First-principles data

1. Hf3TaC2N2 (Cmmm): PET-OMat-S (machine-learned potential) compression modulus 264 GPa
2. TaZrC (P31m): DFT (PBEsol) compression modulus 214 GPa
3. MgLiCuZn (F-43m): HISS compression modulus 49 GPa
4. Y₂CoGe (Amm2): PET-OMat-S (machine-learned potential) compression modulus 73 GPa
5. BeCu₂GeSeS₃ (Cm): PET-OMAD-S (machine-learned potential) compression modulus 82 GPa
6. Ag₂HgSnSSe₃ (Cm): PET-OMAD-S (machine-learned potential) compression modulus 52 GPa
7. Ba₄SrTe₅ (I4/mmm): PET-OMat-S (machine-learned potential) compression modulus 28 GPa
8. Cd₂YSi₂ (I4/mmm): DFT (PBEsol) compression modulus 82 GPa
9. ZnMoN₂ (P6₃/mmc): DFT (PBEsol) compression modulus 276 GPa
10. Ge2Pb5C (Pmm2): HSE06 hybrid DFT (remark: doubtful: it relaxed to a cell whose proportions differ from the given one's by over 8%) compression modulus 35 GPa
11. CrTiSi3C5 (P3m1): DFT (PBEsol) compression modulus 202 GPa
12. BaPbSe₂ (P4/mmm): WC compression modulus 48 GPa
13. Re₂CoAl₃ (P4/mmm): MACE-MPA-0 (machine-learned potential) compression modulus 221 GPa
14. LaTaNbIr2 (I-4m2): HSE06 hybrid DFT compression modulus 162 GPa
15. Ti₃Co₂Ga₃ (P6̄2m): HSE06 hybrid DFT compression modulus 157 GPa
16. BaRhCoAs2 (I-4m2): HSE06 hybrid DFT compression modulus 87 GPa
17. Sr₂AuP (R3m): PET-OMAD-S (machine-learned potential) compression modulus 36 GPa
18. CdHgZn3S3Te2 (Cm): PET-OMat-S (machine-learned potential) compression modulus 50 GPa
19. In₂GaNSb₂ (P3m1): DFT (PBEsol) compression modulus 56 GPa
20. PdNiSi (P4/nmm): DFT (PBEsol) compression modulus 208 GPa
21. MgYAg₂Si₂ (P3̄m1): PET-OMat-S (machine-learned potential) compression modulus 79 GPa
22. Ta2CrTiMn2 (C2/m): PET-OMat-S (machine-learned potential) compression modulus 211 GPa
23. CoPtAl₂ (Pmc2₁): DFT (PBEsol) compression modulus 166 GPa
24. Bi₂O₂Se (I4/mmm), at 10 GPa: r2SCAN meta-GGA compression modulus 132 GPa
25. VPd₃ (Pm3̄m): SevenNet-l3i5 (machine-learned potential) compression modulus 178 GPa; vs experiment: VPd3 (I4/mmm): bulk modulus 180.3 GPa (ultrasonic sound velocities at 10 MHz)
26. HfTa3Pt8 (Immm): DFT (PBEsol) compression modulus 259 GPa
27. SnPtO₄ (Cmmm): MACE-MPA-0 (machine-learned potential) compression modulus 174 GPa
28. Pd6Pt2Ag (Immm): SevenNet-l3i5 (machine-learned potential) compression modulus 174 GPa
29. Zr₂MoPd (P4/mmm): PET-MAD-S 1.6 (machine-learned potential) compression modulus 120 GPa
30. TaCu2Zn3 (P4/mmm): vdW-DF2 compression modulus 95 GPa
31. CsIrS2 (R3m): PET-OMAD-S (machine-learned potential) compression modulus 75 GPa
32. BaCuAlSi₂ (I4̄m2): DFT (PBEsol) compression modulus 79 GPa